Computed values

[G0W0 from r2SCAN] Tl2Cd2GaTa3O14 (C2/m): calculated band gap by G0W0 = 1.59 eV
[G0W0 from r2SCAN] Sr4Hf3Si(BO3)8 (R-3): calculated band gap by G0W0 = 8.10 eV
[G0W0 from r2SCAN] Rb4Y2CdHfO8 (C2/m): calculated band gap by G0W0 = 5.04 eV
[G0W0 from r2SCAN] GeSi11C12 (P3m1): calculated band gap by G0W0 = 2.61 eV
[G0W0 from r2SCAN] cubic Sc2O3 (Ia-3): calculated band gap by G0W0 = 6.49 eV; vs experiment: optical gap 5.65 eV (polycrystal, Tauc analysis of the UV absorption edge)
[G0W0 from r2SCAN] ordered Ga0.25Al0.75N (P63mc), against: CdTe: calculated band gap by G0W0 = 5.38 eV; vs experiment: Ga0.25Al0.75N (alloy, P63mc): band gap 5.2 eV (film, doped, 295 K, photoluminescence)
[G0W0 from r2SCAN] V2W2MoO14 (P1): calculated band gap by G0W0 = 3.08 eV
[G0W0 from r2SCAN] LiBa2Mg2Al5N8 (P-1): calculated band gap by G0W0 = 4.03 eV
[G0W0 from r2SCAN] Sr-åkermanite (Sr2MgSi2O7) (P-421m): calculated band gap by G0W0 = 7.78 eV; vs experiment: optical gap 7.0 eV (roughly, between 10 K and room temperature, from the excitation spectra of Eu²⁺)
[G0W0 from r2SCAN] Nb2Mo3O14 (Imm2): calculated band gap by G0W0 = 2.73 eV
[G0W0 from r2SCAN] Ho2Sn2O7 (Fd-3m) (remark: 4f levels left out): calculated band gap by G0W0 = 5.20 eV
[G0W0 from r2SCAN] K2Hf(PO4)2 (P-3): calculated band gap by G0W0 = 8.25 eV
[G0W0 from r2SCAN] Zn3IO5F3 (Cmmm): calculated band gap by G0W0 = 2.96 eV
[G0W0 from r2SCAN] Na2Sr7O8 (R-3m): calculated band gap by G0W0 = 5.83 eV
[G0W0 from r2SCAN] MgC2 (P42/mnm): calculated band gap by G0W0 = 4.75 eV
[G0W0 from r2SCAN] Sr2NF (R-3m): calculated band gap by G0W0 = 2.96 eV
[G0W0 from r2SCAN] Rb4CaY2HfO8 (Cmce): calculated band gap by G0W0 = 6.07 eV
[G0W0 from r2SCAN] CaCN2 (R-3m): calculated band gap by G0W0 = 5.97 eV
[G0W0 from r2SCAN] In2SeS2 (P-3m1): calculated band gap by G0W0 = 1.95 eV
[G0W0 from r2SCAN] Cs5HI4 (P4/m), against: Si: calculated band gap by G0W0 = 5.31 eV
[G0W0 from r2SCAN] CsAl3Sb2Te2 (I-4m2): calculated band gap by G0W0 = 2.25 eV
[G0W0 from r2SCAN] Cs4Li3MgSbTe3 (C2/m): calculated band gap by G0W0 = 2.93 eV
[G0W0 from r2SCAN] NaLi2SF (P63/mmc): calculated band gap by G0W0 = 5.99 eV
[G0W0 from r2SCAN] PbSn(PO4)2 (P21/c): calculated band gap by G0W0 = 6.94 eV